First-principles data

We ran evGW0@r2SCAN on Nb2GeO6 (C2/c) and found that its calculated electronic band gap is 3.4 eV.

When YAgSe2 (C2/m) is calculated with TPSSh, the calculated electronic band gap is 2.4 eV.

Experiment gives unstrained Cu2GeS3 (Cc) a band gap of 1.59 eV (exciton photoluminescence). When Cu2GeS3 (Imm2) (+1.5% biaxial strain in the (001) plane, other dimensions held) is calculated with hybrid DFT (HSE06) (remark: doubtful), the calculated electronic band gap is 0.6 eV.

We ran hybrid DFT (HSE06) on K3TeO3F3 (R3) (+1.5% biaxial strain in the (0001) plane) and found that its calculated electronic band gap is 4.7 eV.

We ran SOGGA11 on Ta6W5Mo (Immm) and found that its calculated electronic band gap is 0.0 eV.

When MoCr2Ge (Ama2) is calculated with revTPSS, the calculated electronic band gap is 0.0 eV.

When ordered YGa2Sc0.5Al0.5N4 (Amm2) (-3% uniaxial strain along [001]) is calculated with hybrid DFT (HSE06), the calculated electronic band gap is 2.6 eV.

We ran vdW-DF-C09 on MoIrAu (P21/m) and found that its calculated electronic band gap is 0.0 eV.

When CoPdB2 (Pmc21) is calculated with AM05, the calculated electronic band gap is 0.0 eV.

When CaTiMnP2 (I-4m2) is calculated with DFT (r2SCAN) (remark: doubtful: it relaxed to a cell whose proportions differ from the given one's by over 8%), the calculated electronic band gap is 0.0 eV.

We ran mBEEF on Zr2CoAu3 (P4mm) and found that its calculated electronic band gap is 0.0 eV.

When Mg2AlTaO6 (R3) (on the lattice of Mg2ScTaO6) is calculated with HSEsol, the calculated electronic band gap is 5.7 eV.

When BaGa (P-1) is calculated with DFT (LDA), the calculated electronic band gap is 0.0 eV.

We ran rVV10 on C2N2Te (Cmce) (at 3 GPa) and found that its calculated electronic band gap is 2.5 eV.

We ran hybrid DFT (HSE06) on YCu2As2 (P-3m1) and found that its calculated electronic band gap is 0.0 eV.

We ran hybrid DFT (HSE06) on Rb2UO4 (I4/mmm) and found that its calculated electronic band gap is 3.9 eV.

When CdTe (P63mc) is measured, the band gap is 1.47 eV (film, UV-Vis absorption). We ran DFT (r2SCAN) on wurtzite CdTe (P63mc) (+1.6% biaxial strain in the (10-10) plane) and found that its calculated electronic band gap is 1.0 eV.

When YPt2Sn2 (I4/mmm) is calculated with HSE12, the calculated electronic band gap is 0.0 eV.

When Li2MgSiTe4 (I-4) is calculated with HSE12, the calculated electronic band gap is 2.9 eV.

When ordered Hg0.2Zn0.4Cd0.4S0.2Te0.8 (P1) is calculated with hybrid DFT (HSE06), the calculated electronic band gap is 1.4 eV.

When CoPt2Pd5 (I4/mmm) (spins alternating (110) planes) is calculated with DFT (r2SCAN), the calculated electronic band gap is 0.0 eV.

We ran DFT (r2SCAN) on NbRuCo2 (I4/mmm) and found that its calculated electronic band gap is 0.0 eV.

When ordered Zn0.5Hg0.5S0.5Se0.5 (P3m1) (-4.5% biaxial strain in the (10-10) plane, other dimensions held) is calculated with M11, the calculated electronic band gap is 5.8 eV.

When Heusler NbCo2Al (Fm-3m) is calculated with LDA+SOC, the calculated electronic band gap is 0.0 eV.